ThNi2 (Cmmm), no spin by r2SCAN meta-GGA => mean atomic volume 18.1 Å3/atom; vs experimental value: ThNi2 (P6/mmm): volume 17.47 Å³/atom (diffraction)